At the TPSS level, HfNbAlC in P-3m1 (P-3m1 order with 0% unlike pairs) shows a near-Fermi-level density of states (DOS, window half-width ≈ 0.4 eV) of 0.346 states/eV per atom.

At the PBEsol level, Ba3NAs in Pm-3m (-0.5% uniaxial strain along [111]) (remark: doubtful: two programs disagree under PBEsol) shows an average volume per atom of 30.5 Å^3/atom.

At the PET-OMAD-S (machine-learned potential) level, monoclinic Sc2AsN in Cm shows a lowest optical phonon frequency at Γ (imaginary shown as negative) of 91.88 1/cm.

At the PBEsol level, monoclinic Ag3Au3Sn2 in Pm shows an average volume per atom of 18.3 Å^3/atom.

According to PBEsol, monoclinic Fe3CoNi2 in C2/m (+2% strain along the [001] axis, no transverse cell relaxation) has a near-Fermi-level density of states (DOS, window half-width ≈ 0.2 eV) of 0.924 states/eV per atom, a spin polarisation in the vicinity of the Fermi level of -63.74 % and a maximum local spin moment of 2.702 μB.

According to PBE, tetragonal SrWO4 in I41/amd has an elastic stiffness constant C33 of 130.4 GPa, an elastic stiffness constant C44 of 21.48 GPa, a VRH Poisson's ratio of 0.334, an isotropic aggregate V_P of 4.082 km s⁻¹, a polycrystalline shear wave velocity of 2.036 km s⁻¹ and a Debye temperature from elastic constants of 262.3 K.

At the PET-OMAD-S (machine-learned potential) level, t-HfO2 (shear strain of +3% between the [100] and [001] directions) (remark: without LO-TO splitting) shows a highest Γ-point phonon frequency of 657 1/cm. In the lab, unstrained HfO2 (P21/c) shows a highest zone-centre phonon of 773 cm⁻¹ (Raman scattering).

According to r2SCAN, trigonal ordered In1.5Al1.5N2As in P3m1 (under biaxial strain of -0.75% in the (0001) plane) has an average volume per atom of 16.6 Å^3/atom.

According to PBE+D3(BJ), tetragonal BaSnF4 in P4/nmm (under biaxial strain of -1.6% in the (001) plane) has a hole conductivity effective mass (directional harmonic mean) of 2.148 m0, a total energy per atom referenced to zero strain of 2.061 meV/atom and an average in-plane normal stress (+ tensile, − compressive) of -1.108 GPa.

At the AM05 level, orthorhombic ordered Zr0.5Ti0.5O2 in Pmma (under biaxial strain of -3% in the (001) plane) shows a total energy per atom referenced to zero strain of 18.88 meV/atom and an average in-plane normal stress (+ tensile, − compressive) of -7.811 GPa.

According to PBEsol, orthorhombic TaNb5As2P4 in Imm2 (under biaxial strain of -0.5% in the (001) plane) has a d_max from Nb to its first coordination shell of 2.596 Å and an ε_⊥ (normal to the (001) plane) of 0.484 %.

At the MACE-MPA-0 (machine-learned potential) level, rhombohedral BaTiO3 (uniaxial [0001] strain of -2%) shows a total energy per atom referenced to zero strain of 3.750 meV/atom and an axial stress under uniaxial loading (tensile positive) of -4.595 GPa.